Q: What does r²SCAN0 give for Ti2N2O in Cmc21?
A: The computed largest gap near EF is 4.197 eV and the computed occupied-unoccupied gap is 4.197 eV.

Task: estimate the PBEsol+U result for Pd on the Cu site (Pd(Cu)) in AlCu₂InO₄ in C2/m (with 25% palladium).
Answer: computed largest gap near EF 0.240 eV and computed occupied-unoccupied gap 0.040 eV

Q: What does HSE give for Mo2SSe3 in P3m1 (under -0.75% of biaxial strain in the (0001) plane)?
A: The computed largest gap near EF is 1.204 eV and the computed occupied-unoccupied gap is 1.204 eV.

In experiments on GeS0.25Se0.75 (alloy, Pnma), the band gap is 1.27 eV (nanostructure, diffuse reflectance).
Task: estimate the LDA result for Cl substituting for Se (site 1 of 3) in Ge4SSe3 in Pm (16.7% Cl).
Answer: computed largest gap near EF 0.326 eV and computed occupied-unoccupied gap 0.000 eV